Simulation summary

Within HSEsol, schafarzikite (FeSb2O4) (remark: the highest polar mode's) is found to have an ωTO(Γ) of 723 cm-1. spinel-type potassium tetracyanomercurate was studied in GGA-PBEsol, where its cell parameter a equals 12.776 Å. As measured, K2Hg(CN)4 (Fd-3m) has a = 12.79 Å (H1_1 (spinel type), diffraction). La4FeSb2S10 [Pbcm, orthorhombic] was studied in revPBE+D3, where its cell parameter a equals 14.892 Å, its unit-cell parameter b equals 7.494 Å and its lattice constant c equals 12.978 Å. When La4FeSb2S10 (Pbcm) is measured, a = 15.066, b = 7.59, c = 13.341 Å (293 K, diffraction, on the paper's own axes). Within r²SCAN, inverse spinel cobalt ferrite [Imma, orthorhombic] is found to have an incompressibility of 195 GPa. As measured, CoFe2O4 (inverse spinel, Fd-3m) has a bulk modulus of 179.4 GPa (298 K, reciprocal of compressibility). Mn7SiO12 [I41/acd] was studied in revPBE, where its local spin moment on Mn equals 3.92 μB. Within B3LYP, CoPt3 [Pm-3m, cubic] is found to have a cell volume per atom of 15.4 A^3/atom. Measurements on it find a volume of 14.06 Å³/atom (diffraction). tungsten oxytetrachloride [I4, tetragonal] was studied in r²SCAN, where its formation energy equals -1.39 eV per atom. Experiment gives it a formation enthalpy of -671 kJ/mol (298 K). karrooite (magnesium dititanate) [Cmcm, orthorhombic] was studied in PBE0, where its cell parameter a equals 3.716 Å, its unit-cell parameter b equals 9.701 Å and its lattice constant c equals 10.001 Å. Experiment gives it a = 3.745, b = 9.749, c = 9.991 Å (powder XRD, on the paper's own axes). tetragonal cesium superoxide [I4/mmm, tetragonal] was studied in HSEsol, where its computed Eg^dir equals 2.39 eV. Within r²SCAN, CeB6 [Pm-3m] is found to have a local spin moment on Ce of 0.94 μB. In experiments on CeB6 (Pm-3m), the ordered moment is 0.7 μB (CaB6 type, for Ce, 1.3 K). zinc-blende aluminum phosphide [F-43m, cubic] was studied in PBE0, where its static k value equals 9.2. Experiment gives it a static permittivity of 9.83. Within r²SCAN+D3, hexagonal Pd2Ge [P-62m] is found to have a net magnetic moment μ of 0.00 Bohr magnetons per atom. Within BEEF-vdW, Heusler Pd2HfAl [Fm-3m] is found to have a speed of sound for longitudinal waves of 4.20 km s⁻¹, a transverse sound velocity of 1.51 km s⁻¹ and a Debye temperature of 198 K. In the lab, it shows a Debye temperature of 177 K (cubic Heusler, calorimetric, heat capacity). Ba2BiInSe5 [Cmc21] was studied in optB88-vdW, where its cell volume per atom equals 30.9 A^3/atom. Measurements on Ba2BiInSe5 (Cmc21) find a volume of 30.29 Å³/atom (293 K, diffraction). Cs2Hg3S4 [Ibam, orthorhombic] was studied in LAK, where its formation energy equals -0.64 eV per atom. Within SCAN, crednerite CuMnO2 (remark: in its own antiferromagnetic order) is found to have a net magnetic moment μ of 0.00 Bohr magnetons per atom.